rhodium(III) iodide in C2/m by r2SCAN+D4 → volume 33 Å³/atom
BeZnSi2As4 in I-4 by r²SCAN → volume 20 Å³/atom
langasite-type BNGS by HSE06 → volume 14 Å³/atom
Pr2SeS2 in P-3m1 by r2SCAN+rVV10 → volume 27 Å³/atom
low-temperature Mn4Al11 by r²SCAN → volume 14 Å³/atom; vs experiment: volume = 14.45 Å³/atom (diffraction)
monoclinic aluminum niobate by HSE06 → volume 12 Å³/atom
Sr16Y7Bi8TiO48 in P1 by r2SCANh → volume 15 Å³/atom
strontiofluorite (strontium fluoride) by r2SCAN0 → volume 16 Å³/atom; vs experiment: volume = 16.26 Å³/atom (diffraction)
BaP3 in C2/m by r²SCAN → volume 25 Å³/atom
nickel ultraphosphate in P-1 by r2SCAN+U → volume 12 Å³/atom; vs experiment: volume = 12.17 Å³/atom (diffraction)
Na2MgGeO4 in Pc by r²SCAN → volume 13 Å³/atom
NaBa3O in P63/mmc by r²SCAN → volume 42 Å³/atom
Hf2Zn3Al3 in P4mm by r²SCAN → volume 16 Å³/atom
CdSb4Se7 in P-3m1 by r2SCAN+D4 → volume 27 Å³/atom
AgRuTe4 in P2/m by r²SCAN → volume 27 Å³/atom
YAg2 in I4/mmm by r2SCAN+rVV10 → volume 21 Å³/atom
LiGeSbSe3 in P21/c by r2SCAN+rVV10 → volume 23 Å³/atom
Ge2Te in Cmcm by r2SCAN+D4 → volume 28 Å³/atom
AuSi15B8P8 in C2 by r²SCAN → volume 15 Å³/atom
AgSbTe in C2/m by r²SCAN → volume 30 Å³/atom
perovskite YGaO3 by r2SCAN+rVV10 → volume 11 Å³/atom
sodium yttrium bromide in P21/c by r2SCAN+rVV10 → volume 29 Å³/atom
Sc2I3 in C2/m by vdW-DF3-opt2 → volume 33 Å³/atom
Zn4Ti5GeO16 in Cm by r2SCANh → volume 11 Å³/atom